First-principles data

We ran LAK on WVN2 in P63/mmc (+3.6% uniaxial strain along [11-20]) and found that its DOS within ~0.2 eV of E$_F$ is 0.273 states/eV per atom.
We ran LDA on FeCl2 in R-3m and found that its net spin moment is 1.3 μ_B/atom. Experimentally, it has a saturation moment per atom of 1.467 μB (single crystal, in a saturating field, 4.2 K, saturation magnetisation above the metamagnetic transition).
When Au1 Cu1 Sb2 in Cmmm, #65 (lattice parameters set to AgSb$_2$Au values) is calculated with LDA (VWN), the DOS within ~0.2 eV of E$_F$ is 0.407 states/eV per atom and the average v$_F$ is 11.52 10⁵ m/s.
We ran PBE on zinc-blende aluminium phosphide in F-43m, #216 and found that its formation energy is -0.6 eV/atom. As measured, it has a formation enthalpy of -166.5 kJ/mol, or -0.8628 eV/atom (single crystal, 298 K).
We ran PBEsol on As3 Ga4 P1 in Amm2, #38 (remark: without LO-TO splitting) and found that its highest optical phonon frequency at Γ is 340 cm⁻¹.
We ran PET-MAD-S 1.6 (machine-learned potential) on Mo1 S5 Ti1 in Pmn2$_1$, #31 (remark: doubtful: it relaxed to a cell whose proportions differ from the given one's by over 8%) and found that its lowest optical-branch frequency at the BZ center (negative for an imaginary mode) is 29.24 cm⁻¹.
When Ca1 P1 S1 Y1 in P4/mmm, #123 is calculated with PBEsol, the formation energy is -1.9 eV/atom.
When Cd1 Hg1 S2 in P3m1, #156 (ε$_{biax}$ = -1.2% in the (10-10) plane) is calculated with PBEsol, the c lattice constant is 6.669 Å, the ρ is 6.285 g/cm3, the avg. NN distance r$_{NN}$ is 2.525 Å, the minimum first-shell distance around S is 2.519 Å, the longest S bond length in the first coordination shell is 2.545 Å and the strain along the (10-10) plane normal is 1.384 %.
We ran PBE on Co1 Ni1 Ru2 Si4 in Pm, #6 and found that its ρ is 6.967 g/cm3, its avg. NN distance r$_{NN}$ is 2.358 Å, its lattice parameter along the a axis is 5.522 Å, its lattice constant b is 2.984 Å, its c lattice constant is 6.250 Å and its conventional unit-cell parameter β is 90.13 °.
We ran PBEsol on Ni2Ge in P63/mmc and found that its volume is 12 Å³/atom.
We ran vdW-DF-C09 on Al5 As7 Ga1 In1 in Cm, #8 (uniaxial [010] strain of -2%) and found that its directional harmonic mean hole mass ⟨1/m$_h$*⟩⁻¹ is 0.191 m0.
When LiAgTa2O6 in R32 is calculated with HSE06@PBE, the theoretical energy gap is 3.9 eV.
When As1 Ga1 In1 P1 in P-4m2, #115 (ε$_{biax}$ = -3.6% in the (110) plane) is calculated with PBE, the lattice parameter along the a axis is 4.125 Å, the c lattice constant is 11.32 Å, the ρ is 5.019 g/cm3, the avg. NN distance r$_{NN}$ is 2.472 Å, the minimum first-shell distance around Ga is 2.417 Å and the longest Ga bond length in the first coordination shell is 2.463 Å.
When Ge1 S14 Sb8 Sn1 in P2/m, #10 is calculated with LDA, the theoretical energy gap is 0.0 eV.
We ran PBEsol on Ca1 O6 Pb1 Zr2 in R3m, #160 and found that its theoretical energy gap is 3.6 eV.
We ran PBE+D3(BJ) on 1T-TiSe2 in P-3m1 and found that its volume is 21 Å³/atom. Measurements on it find a volume of 21.80 Å³/atom (diffraction).